* K₂PbPCl (space group Cmmm): r2SCAN unit-cell parameter a 6.392 Å, unit-cell parameter b 10.08 Å, cell length c 5.182 Å, density 3.500 g/cm3, mean distance to the closest neighbouring atom 2.890 Å, shortest nearest-neighbor distance 2.591 Å
* CuPt-ordered InGaSb2 (space group R3m): PBE unit-cell parameter a 4.546 Å, cell length c 22.31 Å, density 5.342 g/cm3, mean distance to the closest neighbouring atom 2.741 Å, Sb–neighbour distance averaged over the 4 closest atoms 2.787 Å
* Mg₂GeSiN₄ (space group Pc): PBEsol unit-cell parameter a 5.085 Å, unit-cell parameter b 6.555 Å, cell length c 5.381 Å, density 3.803 g/cm3, mean distance to the closest neighbouring atom 1.859 Å, lattice angle β of the conventional cell 90.04 deg
* LaIn₂N₃ (space group P-3m1): PBEsol unit-cell parameter a 3.478 Å, cell length c 8.162 Å
* fergusonite YNbO4 (space group C2/c): PBEsol unit-cell parameter a 6.996 Å, unit-cell parameter b 10.91 Å, cell length c 5.057 Å, density 5.630 g/cm3, mean distance to the closest neighbouring atom 1.952 Å, lattice angle β of the conventional cell 131.3 deg; vs experiment: a = 7.645, b = 10.999, c = 5.317 Å (structure refinement by Weitzel & Schröcke, on the paper's own axes), density 5.57 g/cm³ (β-fergusonite, calculated from cell)
* Mg4S3Te (space group Pm), Sb substituting for Te (site 2 of 2), 1 in 4: r2SCAN unit-cell parameter a 9.824 Å, unit-cell parameter b 4.072 Å, cell length c 10.04 Å, average distance from the dopant site to its 4 nearest neighbors 2.790 Å, relative change in volume per atom -0.050 %
* NbReSi (space group P31m), Al incorporated on the Si sublattice (Al_Si) (6-fold site), substitution level 1/9: r2SCAN unit-cell parameter a 6.832 Å, cell length c 3.325 Å, average distance from the dopant site to its 6 nearest neighbors 2.469 Å, relative change in volume per atom 0.598 %
* Ga₄SbP₃ (space group P-43m): PBE unit-cell parameter a 5.685 Å
* TaWSSe₃ (space group Pm): PBE+D3(BJ) unit-cell parameter a 5.752 Å, unit-cell parameter b 3.320 Å, cell length c 12.58 Å, lattice angle β of the conventional cell 90.05 deg
* Y3Sc3FeSb2 (space group Amm2): r2SCAN unit-cell parameter a 4.072 Å, unit-cell parameter b 13.63 Å, cell length c 7.926 Å, density 5.290 g/cm3, mean distance to the closest neighbouring atom 2.885 Å, Sb–neighbour distance averaged over the 9 closest atoms 3.152 Å
* HfTaZrN3 (space group P3m1), O substituting for N (next to 3 Hf and 3 Zr), 16.7% O: PBEsol unit-cell parameter a 3.156 Å, cell length c 7.776 Å, average distance from the dopant site to its 6 nearest neighbors 2.302 Å, relative change in volume per atom 0.081 %
* SnGe₆Si (space group P3m1): PBEsol unit-cell parameter a 4.067 Å, cell length c 13.36 Å